Computed values

formula & space group & method & modulus of elasticity in shear (isotropic) [GPa] & orientation-averaged Young's modulus [GPa] & effective isotropic Poisson ratio & elastic constant C$_{11}$ [GPa] & elastic constant C$_{12}$ [GPa] & elastic constant C$_{13}$ [GPa] & measured \\
\hline
alpha-beryllium dihydride & Ibam, #72 & vdW-DF3-opt2 & 26.9 & 60.7 & 0.127 & 52.7 & 1.9 & 2.8 & - \\
monticellite (calcium magnesium orthosilicate) & Pnma, #62 & GGA-PBE & 53.8 & 137 & 0.270 & 143 & 70.3 & 54.2 & shear modulus 55.2 GPa (monticellite (olivine), single crystal, 298 K, isotropic average) \\
cubic Laves phase ZrMo$_2$ & - & PBE+D3 & 61.4 & 167 & 0.361 & 270 & 165 & 165 & shear modulus 66.1 GPa (C15 Laves, polycrystal, sample with 5% Mo, corrected for porosity, ultrasonic pulse-echo) \\
cadmium silicon diphosphide (CdSiP$_2$) & I$\bar{4}$2d, #122 & r2SCANh & 43.7 & 112 & 0.281 & 131 & 60.2 & 68.6 & - \\
orthorhombic lanthanum gallium oxide & Pnma, #62 & MS2 & 84.4 & 218 & 0.290 & 272 & 103 & 113 & - \\
cubic perovskite potassium manganese trifluoride & - & DFT-LDA & 30.8 & 82.2 & 0.335 & 145 & 52.2 & 52.2 & shear modulus 30.96 GPa (cubic perovskite, 298 K, Hill average of single-crystal elastic constants, ultrasonic pulse), Poisson's ratio 0.294 (cubic perovskite, 298 K, Hill average of single-crystal elastic constants, ultrasonic pulse), C11 115.3 GPa (perovskite, 293 K, sound velocity), C12 40.5 GPa (perovskite, single crystal, 298 K, Brillouin light scattering) \\
MnP-type nickel monosilicide & - & DFT-LDA & 92.4 & 240 & 0.296 & 310 & 189 & 114 & NiSi (Pnma): Young's modulus 132 GPa (average in polycrystalline thin film) \\
Ta$_2$AlC MAX phase & P6$_3$/mmc, #194 & PBE0 & 113 & 286 & 0.268 & 319 & 162 & 132 & shear modulus 121 GPa (polycrystal, experiment), Young's modulus 292 GPa (211 MAX phase), Poisson's ratio 0.2 (211 MAX phase) \\
thallium arsenic selenide (Tl$_3$AsSe$_3$) & R3m, #160 & HSE06+D3 & 10.2 & 27.1 & 0.332 & 40.2 & 16.7 & 22.2 & C11 33.9 GPa (acoustic velocity) \\
gallium(III) arsenide (GaAs) & - & r2SCAN+D3 & 48.5 & 120 & 0.235 & 120 & 52.7 & 52.7 & shear modulus 48.8 GPa (zincblende, isotropic polycrystal average), Young's modulus 117 GPa, Poisson's ratio 0.29 (sphalerite), C11 121.1 GPa, C12 53.72 GPa (β-ZnS type, single crystal, 298 K) \\
bismuth copper selenium oxide (BiCuOSe) & P4/nmm, #129 & r2SCAN+rVV10 & 36.7 & 97.1 & 0.323 & 162 & 69.8 & 66.4 & Young's modulus 76.5 GPa (tetragonal, ZrSiCuAs type), Poisson's ratio 0.25 \\
germanium (Ge) & - & vdW-DF3-opt2 & 46.4 & 111 & 0.201 & 107 & 39.5 & 39.5 & shear modulus 56.46 GPa, Young's modulus 136 GPa (diamond, isotropic polycrystal average), Poisson's ratio 0.278 (close to -s12/s11, cube-axis value), C11 128.35 GPa (single crystal, 298 K), C12 48.26 GPa (diamond, single crystal, 298 K) \\
cubic calcium difluoride & - & vdW-DF2 & 39.0 & 101 & 0.292 & 156 & 43.0 & 43.0 & shear modulus 42.4 GPa (fluorite, 298 K, isotropic average), Young's modulus 108 GPa (polycrystal), Poisson's ratio 0.284 (fluorite, 298 K, Hill average of single-crystal constants, pulse ultrasonic), C11 164.6 GPa (fluorspar, single crystal, 298 K), C12 46.75 GPa \\
CeRhAs & Pnma, #62 & DFT-LDA & 36.7 & 99.1 & 0.350 & 88.7 & 77.7 & 107 & - \\
B1 sodium iodide & - & PBE0 & 9.01 & 22.7 & 0.261 & 31.6 & 8.0 & 8.0 & shear modulus 8.4 GPa, Young's modulus 22 GPa, Poisson's ratio 0.272 (NaCl structure, polycrystal, 298 K, Voigt-Reuss-Hill average of single-crystal constants, from single-crystal elastic constants), C11 30.3 GPa (NaCl type, single crystal, 298 K), C12 8.9 GPa (NaCl type, single crystal, 298 K) \\
elemental silicon (Si) & - & BEEF-vdW & 65.2 & 158 & 0.209 & 157 & 57.1 & 57.1 & shear modulus 63.7 GPa (diamond cubic, 300 K, square root of c44(c11-c12)/2 from single-crystal constants), Young's modulus 162 GPa, Poisson's ratio 0.279, C11 165.8 GPa (diamond cubic, single crystal, 298 K, p-type, 410 ohm cm), C12 63.9 GPa (diamond, 300 K), C13 67.4 GPa (single crystal, sample axes, axes 1 and 2 not cube axes, laser ultrasonics group velocity) \\
zircon gadolinium orthovanadate & - & HSEsol & 50.8 & 136 & 0.339 & 252 & 46.9 & 89.2 & - \\
skutterudite CeOs$_4$P$_{12}$ & - & SCAN & 136 & 331 & 0.217 & 380 & 102 & 102 & - \\
gallium(III) antimonide (GaSb) & - & RPBE & 28.1 & 68.3 & 0.216 & 67.0 & 26.7 & 26.7 & shear modulus 34 GPa (polycrystal, 298 K), Young's modulus 88 GPa (zincblende, isotropic polycrystal average), Poisson's ratio 0.3 (sphalerite), C11 88.39 GPa (single crystal, 298 K), C12 40.26 GPa (zincblende, 298 K) \\
spinel zinc gallium oxide & - & GGA-PBE & 77.7 & 202 & 0.301 & 234 & 137 & 137 & Young's modulus 227 GPa (polycrystal) \\
fcc calcium metal & Fm$\bar{3}$m, #225 & OFR2 & 9.73 & 25.0 & 0.282 & 24.4 & 16.5 & 16.5 & shear modulus 7.5 GPa (fcc), Young's modulus 21 GPa (fcc), Poisson's ratio 0.305, C11 22.8 GPa (single crystal), C12 16 GPa (single crystal) \\
cubic rubidium tetrahydroborate & F$\bar{4}$3m, #216 & GGA-PBEsol & 8.36 & 21.0 & 0.254 & 34.1 & 4.3 & 4.3 & - \\
rock-salt silver(I) bromide & - & r2SCANh & 10.3 & 28.8 & 0.392 & 65.1 & 34.3 & 34.3 & shear modulus 8.8 GPa, Young's modulus 25.3 GPa, Poisson's ratio 0.399, C11 56.3 GPa (cubic, single crystal, 298 K), C12 33.8 GPa (single crystal, 293 K, ultrasonic) \\
chalcopyrite copper indium ditelluride & - & rev-vdW-DF2 & 18.7 & 49.3 & 0.319 & 60.7 & 38.4 & 37.5 & Young's modulus 64 GPa (chalcopyrite, ultrasound), Poisson's ratio 0.313 \\